Computed values

CZGeS (Ama2, No. 40), -2% (001) biaxial strain
functional: r2SCAN meta-GGA
median of the optical transition energies: 5.008 eV
strain energy E_s: 4.957 meV per atom
⟨σ_∥⟩ (tension positive): -2.144 GPa

VAg2PO6 (C2/m, No. 12), +2% (100) biaxial strain
functional: PET-MAD-S 1.6 (machine-learned potential)
volume per atom: 13 A^3/atom
observed: unstrained VAg2PO6 (C2/m): volume = 12.33 Å³/atom (diffraction)

Al2Cu5Ti3 (P4/mmm, No. 123)
functional: SevenNet-0 (machine-learned potential)
lowest zone-center optical phonon frequency (negative if imaginary): 49.15 cm^-1

C4H12CuN2O6 (C2/c, No. 15)
functional: r2SCAN+D3(BJ)
net spin moment: 0.0 Bohr magnetons per atom

Al3GaMg2O8 (R3m, No. 160), +2.4% (10-10) biaxial strain, out-of-plane dimension fixed
functional: DFT (PBEsol)
electron effective mass m*: 0.32 m0

Pt5Fe (P4/mmm, No. 123)
functional: MACE-MPA-0 (machine-learned potential)
shear modulus (VRH average): 69.56 GPa
Young's modulus (Voigt–Reuss–Hill average): 190.8 GPa
stiffness matrix element C11: 380.9 GPa
stiffness matrix element C12: 149.0 GPa
stiffness matrix element C13: 210.8 GPa
stiffness matrix element C33: 324.4 GPa

LiYBr4 (P2/m)
functional: r2SCAN+D3(BJ)
volume per atom: 29 A^3/atom

C14H8S2 (P21/c, No. 14)
functional: SevenNet-l3i5+D3(BJ) (machine-learned potential)
volume per atom: 11 A^3/atom
observed: volume = 11.02 Å³/atom (123 K, diffraction)